DFT results

Task: estimate the r²SCAN+rVV10 on rescaled PBEsol geometries result for the (301) surface plane of copper (space group Fm-3m) (unreconstructed, vicinal to (100)) (remark: not checked against measurements).
Answer: electron work function 4.46 eV
Experimentally, Cu (Fm-3m) has a work function of 4.7 eV (photoelectric).

Q: What does r²SCAN+rVV10 give for Ir(111) under 1.5% of biaxial compression?
A: The electron work function is 5.59 eV.

Q: What does optB88-vdW//rev-vdW-DF2 give for the (131) surface plane of titanium disilicide (space group Fddd) (outer planes as cut: TiSi2/TiSi/Si/TiSi2 at depths of 0.0/1.7/1.8/2.3 Å, axes: 4.8 × 8.3 × 8.5 Å) (remark: not checked against measurements; the surface reconstructs far from this termination)?
A: The electron work function is 4.18 eV.
In the lab, TiSi2 (Fddd) shows a work function of 4.53 eV (photoemission in ultrahigh vacuum).

Task: estimate the rev-vdW-DF2 result for the (101) surface plane of iridium monosilicide (space group Pnma) (outer planes as cut: Si/Si/Si/Si at depths of 0.0/0.5/1.5/2.1 Å, axes: 5.6 × 3.3 × 6.3 Å) (remark: not checked against measurements; the surface reconstructs far from this termination).
Answer: electron work function 4.78 eV
As measured, IrSi (Pnma) has a work function of 5.08 eV (photoemission in UHV).

Task: estimate the RPBE//rev-vdW-DF2 result for the (011) surface plane of zirconium disilicide (space group Cmcm) (outer planes as cut: Si/Zr/Si2/Zr at depths of 0.0/0.2/0.7/1.2 Å, axes: 3.7 × 14.8 × 3.7 Å) (remark: not checked against measurements; the surface reconstructs far from this termination).
Answer: electron work function 3.64 eV
As measured, ZrSi2 (Cmcm) has a work function of 3.9 eV.

Task: estimate the r²SCAN+rVV10//rev-vdW-DF2 result for the (10-11) surface plane of WAl5 (space group P6_322) (outer planes as cut: Al/Al/Al/W at depths of 0.0/0.3/0.7/1.0 Å) (remark: not checked against measurements; the surface reconstructs far from this termination).
Answer: electron work function 4.38 eV

Q: What does r²SCAN+rVV10//rev-vdW-DF2 give for the (001) surface plane of Rh2Si (space group Pnma) (outer planes as cut: Rh/Si/Rh/Rh at depths of 0.0/0.3/0.9/1.7 Å, axes: 5.5 × 3.9 × 7.4 Å) (remark: not checked against measurements)?
A: The electron work function is 4.81 eV.

Q: What does RPBE//rev-vdW-DF2 give for the (011) surface plane of titanium monosilicide (space group Pnma) (outer planes as cut: Si2/Ti2/Ti2/Si2 at depths of 0.0/0.8/1.5/2.3 Å, axes: 6.5 × 3.6 × 5.0 Å) (remark: not checked against measurements)?
A: The electron work function is 4.44 eV.

Q: What does optB88-vdW//rev-vdW-DF2 give for the (102) surface plane of tungsten silicide (space group I4/mmm) (outer planes as cut: Si/Si/W/Si at depths of 0.0/0.4/0.8/1.2 Å, axes: 3.2 × 3.2 × 7.9 Å) (remark: not checked against measurements)?
A: The electron work function is 5.20 eV.
Measurements on WSi2 (I4/mmm) find a work function of 4.7 eV (300 K).

Q: What does RPBE//rev-vdW-DF2 give for the (10-10) surface of Pd2Si (space group P-62m) (outer planes as cut: Pd/Pd2Si/Pd/Si at depths of 0.0/1.5/3.0/3.4 Å) (remark: not checked against measurements)?
A: The electron work function is 4.13 eV.
In the lab, Pd2Si (P-62m) shows a work function of 5.1 eV.

Task: estimate the DFT (PBEsol) result for the (110) surface of CoSi2 (fluorite structure, unreconstructed, terrace ending in a whole Si-Co-Si layer, vicinal to (111), third lowest-energy edge termination in PBEsol at midway chemical potentials, whose least coordinated atom is Co with 4 neighbours, with 1 fewer Si atom per period than the crystal and its terraces would have) (remark: not checked against measurements).
Answer: electron work function 4.47 eV

Q: What does r²SCAN+rVV10//rev-vdW-DF2 give for the (211) surface plane of diplatinum silicide (space group I4/mmm) (outer planes as cut: Pt/Si/Pt/Pt at depths of 0.0/0.4/0.8/1.7 Å, axes: 4.0 × 4.0 × 6.0 Å) (remark: not checked against measurements)?
A: The electron work function is 4.94 eV.
In experiments on Pt2Si (I4/mmm), the work function is 5.6 eV (approximate mid-value of reported values).

Q: What does LDA on rescaled PBEsol geometries give for the (465) surface plane of elemental rhodium (space group Fm-3m) (unreconstructed, vicinal to (111)) (remark: not checked against measurements)?
A: The electron work function is 5.33 eV.
In the lab, Rh (fcc, Fm-3m) shows a work function of 4.8 eV (photoelectric).

Q: What does RPBE//rev-vdW-DF2 give for the (100) surface plane of platinum dialuminide (space group Fm-3m) (outer planes as cut: Al2/Pt/Al2/Pt at depths of 0.0/1.5/3.0/4.4 Å) (remark: not checked against measurements)?
A: The electron work function is 3.90 eV.

Q: What does r²SCAN+rVV10//rev-vdW-DF2 give for the (11-21) surface plane of tantalum disilicide (space group P6_422) (outer planes as cut: Si/TaSi/Si/TaSi at depths of 0.0/0.1/1.5/1.6 Å) (remark: not checked against measurements)?
A: The electron work function is 4.45 eV.
Experimentally, TaSi2 (P6222) has a work function of 4.71 eV (298 K).

Task: estimate the rev-vdW-DF2 result for the (101) surface plane of dinickel silicide (space group Pnma) (outer planes as cut: Ni/Ni/Ni/Si at depths of 0.0/0.3/0.4/0.7 Å, axes: 5.0 × 3.7 × 7.0 Å) (remark: not checked against measurements).
Answer: electron work function 4.98 eV
In the lab, Ni2Si (Pnma) shows a work function of 4.94 eV.

Task: estimate the RPBE//rev-vdW-DF2 result for the (103) surface of Al3Ta (space group I4/mmm) (outer planes as cut: Al/Al/Ta/Al at depths of 0.0/0.6/1.1/1.7 Å, axes: 3.8 × 3.8 × 8.6 Å) (remark: not checked against measurements).
Answer: electron work function 4.27 eV
Experimentally, Al3Ta (phase not stated) has a work function of 3 eV (1500 K, approximate).

Task: estimate the LDA on rescaled PBEsol geometries result for the (1 1 -1) surface plane of moly disilicide (C11b structure, unreconstructed, vicinal to (110), lowest-energy edge termination in PBEsol at midway chemical potentials, whose least coordinated atom is Si with 5 neighbours, with 1 more Si atom per period than the crystal and its terraces would have) (remark: not checked against measurements).
Answer: electron work function 4.54 eV

Task: estimate the r²SCAN+rVV10 result for bare Ru(10-10).
Answer: electron work function 4.83 eV

Task: estimate the r²SCAN on r²SCAN+rVV10 geometries result for O-terminated TiN(111) (1 ML of O on the sites of the next N layer, with H on one third of the O atoms) (remark: an idealized termination).
Answer: electron work function 3.48 eV

Q: What does LDA on rescaled PBEsol geometries give for the (2 2 -1) surface plane of ruthenium monoaluminide (space group Pm-3m) (unreconstructed, vicinal to (110), lowest-energy edge termination in PBEsol at midway chemical potentials, whose least coordinated atom is Al with 7 neighbours, with 0.5 more Al atoms per period than the crystal and its terraces would have) (remark: not checked against measurements)?
A: The electron work function is 4.82 eV.

Task: estimate the rev-vdW-DF2 result for the (211) surface plane of titanium trialuminide (space group I4/mmm) (outer planes as cut: Al/Ti/Al/Al at depths of 0.0/0.4/0.8/1.3 Å, axes: 3.8 × 3.8 × 8.6 Å) (remark: not checked against measurements).
Answer: electron work function 4.06 eV

Task: estimate the RPBE result for a pseudomorphic W monolayer on Ta(110) (remark: the added element's arrangement is assumed).
Answer: electron work function 4.54 eV

Task: estimate the rev-vdW-DF2 result for the (310) surface plane of cobalt monosilicide (space group P2_13) (outer planes as cut: Co/Si/Si/Co at depths of 0.0/0.1/0.3/0.5 Å) (remark: not checked against measurements).
Answer: electron work function 4.95 eV
In experiments on CoSi (P213), the work function is 4.87 eV (polycrystal).

Q: What does r2SCAN meta-GGA give for (111) cleavage through a layer of substitutional Pt on Al sites in aluminium (space group Fm-3m) (3.63 Pt per nm² or 1 per 4 primitive cells of the plane, neutral cell, cut between atomic planes 2.30 Å apart, with Pt on the relaxed surface after cleaving)?
A: The electron work function (of the face with Pt) is 4.17 eV.

Q: What does rev-vdW-DF2 give for the (310) surface plane of CuAl (space group C2/m) (outer planes as cut: Cu/Cu/Al/Al at depths of 0.0/0.3/0.6/0.7 Å, axes: 12.1 × 4.1 × 6.9 Å) (remark: not checked against measurements)?
A: The electron work function is 4.59 eV.

Task: estimate the optB88-vdW//rev-vdW-DF2 result for the (010) surface plane of scandium monosilicide (space group Cmcm) (outer planes as cut: Sc/Sc/Si/Si at depths of 0.0/2.2/2.8/4.4 Å, axes: 4.0 × 9.9 × 3.7 Å) (remark: not checked against measurements).
Answer: electron work function 2.97 eV

Task: estimate the RPBE//rev-vdW-DF2 result for the (001) surface of NiSi (space group Pnma) (outer planes as cut: Ni/Ni/Si/Si at depths of 0.0/0.7/1.3/2.2 Å, axes: 5.2 × 3.4 × 5.6 Å) (remark: not checked against measurements).
Answer: electron work function 4.03 eV
As measured, NiSi (Pnma) has a work function of 4.84 eV.

Task: estimate the r²SCAN+rVV10//rev-vdW-DF2 result for the (001) surface plane of vanadium trialuminide (space group I4/mmm) (outer planes as cut: Al2/AlV/Al2/AlV at depths of 0.0/2.1/4.1/6.2 Å, axes: 3.8 × 3.8 × 8.3 Å) (remark: not checked against measurements).
Answer: electron work function 4.31 eV

Task: estimate the rev-vdW-DF2 result for the (111) surface plane of rhodium monosilicide (space group Pnma) (outer planes as cut: Rh/Si2/Rh/Si at depths of 0.0/0.1/0.3/0.4 Å, axes: 5.6 × 3.1 × 6.4 Å) (remark: not checked against measurements).
Answer: electron work function 4.99 eV

Q: What does RPBE//rev-vdW-DF2 give for the (210) surface plane of Mo3Al (space group Pm-3n) (outer planes as cut: Al/Mo/AlMo4/Mo at depths of 0.0/0.6/1.1/1.7 Å) (remark: not checked against measurements)?
A: The electron work function is 4.20 eV.

Q: What does r²SCAN+rVV10//rev-vdW-DF2 give for the (112) surface plane of zirconium trialuminide (space group I4/mmm) (outer planes as cut: Al2/AlZr/Al2/AlZr at depths of 0.0/0.7/1.3/2.0 Å, axes: 4.0 × 4.0 × 17.3 Å) (remark: not checked against measurements)?
A: The electron work function is 4.30 eV.
Measurements on ZrAl3 (phase not stated) find a work function of 3.31 eV (1400 K, approximate).